First-principles data

monoclinic BaKB5O9 in P21/c; vdW-DF-cx; lattice constant a 6.697 Å; lattice constant b 14.480 Å; lattice constant c 8.414 Å; cell angle β 104.73 degrees
orthorhombic osmium sesquisilicide in Pbcn; PBE0; theoretical least direct gap 2.13 eV; vs observed: band gap 2.3 eV (direct, approximate)
orthorhombic SiS2 in Ibam; LAK; lattice constant a 5.580 Å; lattice constant b 9.775 Å; lattice constant c 5.546 Å; vs observed: a = 5.564 Å (structure determination, on the paper's own axes)
tetragonal dicalcium magnesium disilicate in P-421m; DFT (PBEsol); bulk modulus 91 GPa; vs observed: bulk modulus 93.5 GPa (powder, synchrotron X-ray diffraction)
trirutile cobalt antimonate; BEEF-vdW (remark: in its own antiferromagnetic order); magnetic moment 0.00 μB per atom
orthorhombic antimony sulfobromide in Pnma, at the r2SCAN+rVV10 geometry; HISS; theoretical least direct gap 2.87 eV; vs observed: optical gap 2.2 eV (approximate, light absorption)
orthorhombic ZnSO4·7H2O in P212121; SCAN; elastic constant C33 36.0 GPa; elastic constant C44 11.4 GPa; elastic constant C66 19.4 GPa
defect chalcopyrite mercury indium selenide, at the r2SCAN+rVV10 geometry; HISS; theoretical band gap 1.76 eV; vs observed: band gap 1.58 eV (experimental column of Table 2)
marcasite chromium diantimonide; r²SCAN+D4; spin moment of Cr 3.04 μB; vs observed: ordered moment 1.94 μB (marcasite/loellingite type, for Cr, 4 K, neutron diffraction)
tetragonal titanium beryllide in I4/mmm; revPBE+D3; lattice constant a 7.088 Å; lattice constant c 4.011 Å; vs observed: a = 7.36, c = 4.195 Å (ThMn12 type)
chalcopyrite magnesium silicon phosphide; revPBE+D3; formation energy -0.41 eV per atom
LBO (lithium triborate), single point on the r2SCAN geometry; r²SCANh; theoretical band gap 8.08 eV; vs observed: band gap 7.75 eV (298 K, direct)
quicklime; LAK; elastic constant C33 228 GPa; elastic constant C44 79.9 GPa; elastic constant C66 79.9 GPa; vs observed: C44 81 GPa (single crystal, single-crystal ultrasonics)
skutterudite cobalt triantimonide; MS2; elastic constant C33 203 GPa; elastic constant C44 54.7 GPa; elastic constant C66 54.7 GPa
orthorhombic TaTlS3 in Pnma, single point on the r2SCAN geometry; HISS; theoretical least direct gap 1.34 eV; vs observed: optical gap 0.78 eV (at an unstated temperature)
L21 InZrPd2; HSEsol; volume 17.3 Å³ per atom
marcasite-type OsAs2; OFR2; lattice constant a 5.413 Å; lattice constant b 6.191 Å; lattice constant c 3.025 Å; vs observed: a = 5.412, b = 6.19, c = 3.013 Å (on the paper's own axes)
orthorhombic LFP in Pnma, geometry optimized at the r²SCAN+U level; DFT (PBEsol) (remark: on the structure from r²SCAN+U); electronic permittivity 4.27
Y5Sn3 in P63/mcm; PBE+D3; lattice constant a 8.885 Å; lattice constant c 6.481 Å; vs observed: a = 8.902, c = 6.536 Å (diffraction)
CdEr2S4 spinel; MS2; formation energy -1.77 eV per atom
monoclinic SnGa4Se7 in Pc; MS2; theoretical band gap 2.03 eV; vs observed: band gap 2.55 eV
zinc-blende BeSe in F-43m; r²SCAN+D3; volume 16.9 Å³ per atom
MoF5 in C2/m; DFT (PBE) (remark: it relaxed far from the starting structure); lattice constant a 10.497 Å; lattice constant b 14.817 Å; lattice constant c 6.118 Å; cell angle β 86.77 degrees; vs observed: a = 9.472, b = 14.12, c = 5.086 Å (single crystal, 100 K, single-crystal XRD, on the paper's own axes)
β-disodium disulfide in P63/mmc; OFR2; volume 21.4 Å³ per atom; vs observed: Na2S2 (R-3m): volume 26.23 Å³/atom (diffraction)